First-principles data

tetragonal ZnPb₃O₄ [P4/mmm, #123] by rVV10 -> lowest zone-center optical phonon frequency (negative if imaginary) -233.9 cm⁻¹
rock-salt ScN [Fm3̄m, #225] by PBE (remark: without LO-TO splitting) -> highest-frequency Γ mode without LO–TO splitting 286 cm⁻¹ [experimental value: ScN (Fm-3m): highest zone-centre phonon = 340.7 cm⁻¹ (film, spectroscopic ellipsometry)]
hexagonal BN [P6̄m2, #187] by HSE06 (remark: doubtful: it includes the strain energy of another functional's geometry) -> energy difference ΔE with respect to the P63/mmc phase -1.54 meV atom⁻¹
TaMo [Cmmm] by PBE -> DOS within ~0.2 eV of E_F 0.722 states/eV per atom, mean carrier speed at the Fermi energy 6.523 10⁵ m/s
tetragonal In₄ThC₄ [I4/m, #87] by PBEsol (remark: without LO-TO splitting) -> highest-frequency Γ mode without LO–TO splitting 573 cm⁻¹
InGa2Al3N6 [P3m1], -1.6% biaxial strain in the (10-10) plane by PBE+D3 -> calculated band gap E_g 1.36 eV
rhombohedral ordered Cd₀.₅Zn₀.₅S [R3m, #160] by PET-OMAD-S (machine-learned potential) (remark: without LO-TO splitting) -> highest-frequency Γ mode without LO–TO splitting 322 cm⁻¹
Si3C2Ge [P3m1] by PBE -> DOS within ~0.2 eV of E_F 0.200 states/eV per atom
tetragonal PbYPO [P4/mmm, #123] by PBEsol -> DOS within ~0.2 eV of E_F 0.205 states/eV per atom, mean carrier speed at the Fermi energy 5.512 10⁵ m/s
rhombohedral GaCu₂Sr [R3̄m, #166], +1% strain along the [0001] axis, no transverse cell relaxation by PBE -> calculated band gap E_g 0.00 eV
monoclinic SiGeP₂O [P2₁, #4], under biaxial strain of +0.5% in the (010) plane by LAK -> effective mass of electrons 0.45 m_e
D022 Al₃Ti, -2.4% strain along the [110] axis, no transverse cell relaxation by PBE -> mean NN distance 2.654 angstrom, minimum first-shell distance around Al 2.654 angstrom, maximum first-shell bond length around aluminum 2.872 angstrom
cubic TiPb₂SiO₆ [Fm3̄m, #225] by LDA (remark: doubtful: it includes the strain energy of another functional's geometry) -> E_form -2.45 eV atom⁻¹
Fe2MnNi [P2/m] by PBE (remark: not the ground state) -> cell volume per atom 10.9 Å3/atom
trigonal Bi₂Mg₂Sr [P3̄m1, #164], lattice fixed to that of CaMg₂Bi₂ by LDA -> elastic stiffness constant C33 79.16 GPa, elastic stiffness constant C44 34.08 GPa, Poisson's ratio (Voigt–Reuss–Hill average) 0.264, longitudinal sound velocity v_l (polycrystalline) 3.759 km/s, polycrystalline shear wave velocity 2.130 km/s, θ_D from elastic constants 230.3 K
BiInPI, atomically thin sheet by PBE -> average in-plane Young's modulus Y_2D 41.35 N/m
orthorhombic W₂TiTa [Pmmm, #47] by EAM (force field) -> cell volume per atom 16.7 Å3/atom
orthorhombic MoWTaTi [Cmm2, #35], under biaxial strain of +1.6% in the (010) plane by PBE -> cell volume per atom 16.7 Å3/atom
GaSb [Cmcm] by PBE+D3(BJ) -> E_form -0.01 eV atom⁻¹ [experimental value: GaSb (F-43m): formation enthalpy = -41.8 kJ/mol (298 K)]
trigonal YLuO₃ [P3m1, #156], -0.5% uniaxial strain parallel to [112̄0] by PBE -> calculated band gap E_g 4.30 eV
rhombohedral Sn₄AgAu₃ [R3, #146], under biaxial strain of +0.5% in the (0001) plane by PBE -> strain perpendicular to the (0001) plane -0.793 %
trigonal AlGa₂In₃AsN₅ [P3m1, #156], pressure: 8 GPa by PBEsol -> calculated band gap E_g 0.00 eV
rhombohedral SnCdS₂ [R3m, #160], -1.5% uniaxial strain parallel to [11̄00] by PBE0@PBE -> calculated min. direct gap 1.098 eV
Cu6Al5 [C2/c], +3% biaxial strain in the (001) plane, other dimensions held by r²SCAN -> DOS within ~0.4 eV of E_F 0.332 states/eV per atom
orthorhombic Cd₃CS [Pmmm, #47] by PBE -> calculated band gap E_g 0.00 eV
monoclinic ordered GaP₀.₆₂₅As₀.₃₇₅ [Pm, #6], under biaxial strain of +1% in the (100) plane by HSE06@PBE -> calculated min. direct gap 1.609 eV
SnO, atomically thin sheet, in-plane uniaxial ε = +2.4%, ⊥ shortest lattice translation, other dimensions kept constant by PET-OMat-S (machine-learned potential) -> ΔE vs. the undeformed cell 2.375 meV atom⁻¹, uniaxial stress as force per unit width (positive for tension) 0.853 N/m
tetragonal TaYMg₂O₆ [P4/mmm, #123] by r²SCAN -> cell volume per atom 13.9 Å3/atom
hexagonal In₂CdSiO₆ [P6̄m2, #187] by r²SCAN -> calculated band gap E_g 0.00 eV
tetragonal ordered K₀.₅Na₀.₅H [P4/mmm, #123] by r²SCAN (remark: doubtful; without LO-TO splitting) -> highest-frequency Γ mode without LO–TO splitting 841 cm⁻¹
orthorhombic ordered TiSn₀.₅Si₀.₅O₄ [Pmmm, #47] by PBEsol -> cell volume per atom 10.3 Å3/atom
W3MoS8 [P-6m2], +1% uniaxial strain along [1-100], other dimensions held by GFN1-xTB (tight binding) (remark: without LO-TO splitting) -> highest-frequency Γ mode without LO–TO splitting 447 cm⁻¹